With DFT (r2SCAN), we obtain for triclinic AgZnVSO3 (P1) a volume of 16.9 Å³/atom.
With hybrid DFT (HSE06), we obtain for tetragonal BaPt2As (I-42d) (at a pressure of 1 GPa) a volume of 27.3 Å³/atom.
In the lab, Rh (Fm-3m) at ambient pressure shows a volume of 13.75 Å³/atom (diffraction). With r2SCAN+rVV10, we obtain for hexagonal close-packed elemental rhodium (at a pressure of 4 GPa) a volume of 13.5 Å³/atom.
With DFT (PBEsol), we obtain for cubic WMoNiAl (F-43m) a volume of 14.0 Å³/atom.